DFT results

In$_{3}$P$_{2}$Sb (P3m1) by PET-OMat-S (machine-learned potential) -> G$_{VRH}$ 24.04 GPa, E$_{VRH}$ 61.59 GPa, elastic constant C$_{11}$ 79.89 GPa, elastic constant C$_{12}$ 29.77 GPa, elastic constant C$_{13}$ 27.38 GPa, elastic constant C$_{33}$ 93.54 GPa
Rb$_{6}$NiGe$_{2}$O$_{8}$ (P-1) by PBE+U -> maximum local spin moment 1.740 Bohr magnetons
layered perovskite potassium tetrafluoronickelate(II) by PBE0 -> maximum local spin moment 1.774 Bohr magnetons [measured: ordered moment 2 μB (K2NiF4 type, for Ni)]
Au$_{2}$O$_{3}$ (gold(III) oxide) (Fdd2), under 4 GPa by GGA-PBEsol -> cell parameter a 10.46 Å, b-axis length 12.77 Å, lattice constant c 3.773 Å, theoretical density 11.65 g/cc, mean NN distance 1.973 Å, min. O–1NN distance 1.955 Å [measured: Au2O3 (Fdd2): a = 10.52, b = 12.827, c = 3.838 Å (diffraction, on the paper's own axes); Au2O3 (Fdd2) at ambient pressure: density 11.33 g/cm³]
Ca$_{5}$NiCu$_{4}$ (P2$_{1}$/m) by GGA-PBE -> cell parameter a 5.830 Å, b-axis length 4.149 Å, lattice constant c 19.55 Å, β (conventional cell) 94.60 deg
SiGe (I-4m2) by GGA-PBE -> compression modulus 75 GPa
ScGa$_{2}$AlO$_{6}$ (R3) by MACE-MPA-0+D3(BJ) (machine-learned potential) -> G$_{VRH}$ 90.01 GPa, E$_{VRH}$ 235.1 GPa, elastic constant C$_{11}$ 351.7 GPa, elastic constant C$_{12}$ 163.9 GPa, elastic constant C$_{13}$ 123.3 GPa, elastic constant C$_{33}$ 306.5 GPa
Pb$_{2}$ZrTiO$_{6}$ (PZT 50/50) (P4/mbm) by LDA+U (remark: doubtful) -> effective mass of electrons 0.77 mₑ
Ba$_{2}$ZrTiO$_{6}$ (Pmm2), under 9 GPa by HSE -> calculated VBM–CBM gap 3.78 eV [measured: Ba2ZrTiO6 (alloy, Pm-3m) at ambient pressure: band gap 3.3 eV (diffuse reflectance)]
L10 NiFe, under 1.5 GPa by EAM (force field) (remark: without LO-TO splitting) -> highest phonon wavenumber at q = 0 (without LO–TO splitting) 520 cm⁻¹
Sc$_{3}$GaN$_{4}$ (R-3m), +0.75% [11-20] uniaxial strain by GGA-PBEsol (remark: doubtful: the gap is so narrow that the bands may be inverted) -> effective mass of electrons 0.36 mₑ
SnCl$_{4}$ (tin tetrachloride) (P2/c) by PBEsol+D3(BJ) -> volume per atom 25.2 Å^3/atom
Cd$_{3}$ZnSe$_{2}$Te$_{2}$ (Cm) by GGA-PBE -> effective mass of electrons 0.05 mₑ
BeZn$_{3}$Te$_{4}$ (P3m1), applied [1-100]–[0001] shear of +3.6% by GGA-PBEsol (remark: without LO-TO splitting) -> highest phonon wavenumber at q = 0 (without LO–TO splitting) 461 cm⁻¹
HfWSe$_{5}$ (Pmn2$_{1}$), under 2.5 GPa by PET-OMat-S (machine-learned potential) -> volume per atom 29.5 Å^3/atom
orthorhombic SiSe2 (Ibam), +0.75% biaxial strain in the (001) plane by r2SCAN+D3(BJ) -> lowest ω$_{opt}$(Γ) (< 0 if imaginary) 49.06 cm⁻¹